First-principles data

When ZrNF (R-3m) is calculated with DFT-r2SCAN, the net magnetic moment is 0.00 μB per atom. We ran r2SCAN+rVV10 on Sn<sub>2</sub>Pd<sub>3</sub>Li<sub>2</sub> (R3m) and found that its formation energy is -0.60 eV per atom. We ran DFT-r2SCAN on Ca3(PO4)2 (R-3m) and found that its bulk modulus is 113 GPa. In experiments on it, the bulk modulus is 100.2 GPa (powder, 300 K, synchrotron XRD in diamond-anvil cell to 40 GPa). When Mo<sub>2</sub>Sc<sub>3</sub>Ge<sub>3</sub> (P6<sub>3</sub>/mcm) is calculated with DFT-r2SCAN, the net magnetic moment is 0.00 μB per atom. When orthorhombic thallium iron oxide (TlFeO₃) (Pnma) is calculated with HSE06 (on a learned potential's structures, which DFT didn't relax again where its forces were small, with any size correction from that potential's own relaxations, and in HSE06's lattice), the migration barrier for O by vacancies along the easiest path, by HSE06 is 0.44 eV. We ran r2SCAN+rVV10 on CdC<sub>4</sub>HO<sub>4</sub>N<sub>3</sub>·2H<sub>2</sub>O (P2<sub>1</sub>/c) and found that its formation energy is -0.73 eV per atom. We ran DFT-r2SCAN on CeTiGe (P4/nmm) and found that its largest atomic moment is 1.10 μB, its magnetisation is 0.43 T, its size of the spin polarisation at Fermi level is 29 % and its lead of parallel spins over the best other order is 13 meV per magnetic atom. When SnPdMgLi (F-43m) is calculated with RPBE (remark: +0.95 eV on another face), the adsorption energy of CH3 by RPBE is 0.61 eV. When InSbTe<sub>4</sub> (C2/m) is calculated with r2SCAN+rVV10, the energy of the cheapest swap of two unlike atoms is 0.09 eV. When In<sub>4</sub>Au<sub>8</sub>YCe<sub>3</sub> (R-3m) is calculated with DFT-r2SCAN (remark: the magnetic order is undecided), the net magnetic moment is 0.00 μB per atom. When InHf<sub>2</sub> (I4/mcm) is calculated with DFT-r2SCAN, the shear modulus is 51 GPa and the Young's modulus is 132 GPa. When Zr4ON3 (Cmmm) is calculated with DFT-r2SCAN, the net magnetic moment is 0.00 μB per atom. When Bi<sub>3</sub>GeSe<sub>6</sub> (Cmc2<sub>1</sub>) is calculated with r2SCAN+rVV10, the net magnetic moment is 0.00 μB per atom. We ran DFT-r2SCAN on AlCa<sub>3</sub>O (Pm-3m) (remark: the magnetic order is undecided) and found that its net magnetic moment is 0.10 μB per atom. When InNaO<sub>2</sub> (R-3m) is calculated with DFT-HSE06, the calculated band gap is 3.65 eV. As measured, InNaO2 (R-3m) has a band gap of 3.9 eV (powder). When CaSrGe (Pnma) is calculated with DFT-r2SCAN, the density is 3.63 g/cm³, the energy above competing phases is -32 meV/atom and the cohesive energy is 3.31 eV/atom.